## titanium(III) oxychloride (Pmmn)
r2SCAN+D3 results
B$_{0}$: 42 GPa
measured: bulk modulus = 31 GPa (orthorhombic layered oxyhalide, ambient-pressure phase, 300 K, synchrotron x-ray powder diffraction)

## Ru$_{3}$Ba$_{4}$O$_{10}$ (Cmce)
B3LYP results
B$_{0}$: 99 GPa
measured: bulk modulus = 113.3 GPa (X-ray diffraction to 5.4 GPa)

## dhcp lanthanum, geometry optimized with r2SCAN
RPA results
B$_{0}$: 28 GPa
measured: bulk modulus = 24.3 GPa (300 K)

## A15 V3Si (Pm-3n)
vdW-DF3-opt2 results
B$_{0}$: 205 GPa
measured: bulk modulus = 176 GPa (300 K)

## hcp hafnium
PBE+D3 results
B$_{0}$: 112 GPa
measured: bulk modulus = 109 GPa (300 K)

## Cs2W3O9(TeO3) (P63)
LAK results
B$_{0}$: 59 GPa

## SmAlO3 (Pnma)
r2SCAN+D4 results
B$_{0}$: 203 GPa
measured: bulk modulus = 198 GPa (perovskite, isotropic aggregate)

## MnCuO$_{2}$ (C2/m)
vdW-DF3-opt2, Reuss's bound, as under hydrostatic pressure results
B$_{0}$: 106 GPa
measured: bulk modulus = 116 GPa (monoclinic distorted delafossite, powder, synchrotron XRD in diamond anvil cell)

## eulytite (bismuth orthosilicate)
vdW-DF2 results
B$_{0}$: 60 GPa

## eta′-Sn$_{5}$Cu$_{6}$
B3LYP results
B$_{0}$: 69 GPa
measured: bulk modulus = 84.4 GPa (ultrasonic pulse-echo)

## monoclinic gallium oxide
r2SCAN+D4 results
B$_{0}$: 186 GPa
measured: bulk modulus = 202 GPa (β)

## chalcopyrite AgGaS2 (I-42d)
MS2 results
B$_{0}$: 67 GPa
measured: bulk modulus = 67 GPa (chalcopyrite)

## PbFeO(BO3) (Pnma)
RPBE results
B$_{0}$: 43 GPa

## K2Mg(CO3)2 (R-3m)
r2SCAN+D3, Reuss's bound, as under hydrostatic pressure results
B$_{0}$: 59 GPa
measured: bulk modulus = 57 GPa (single crystal, synchrotron single-crystal XRD in a diamond-anvil cell)

## corundum (alumina)
RPBE results
B$_{0}$: 219 GPa
measured: bulk modulus = 255 GPa

## delafossite CoPdO2 (R-3m)
MS2 results
B$_{0}$: 231 GPa
measured: bulk modulus = 224 GPa (delafossite, 3rd-order Birch-Murnaghan fit, high-pressure XRD)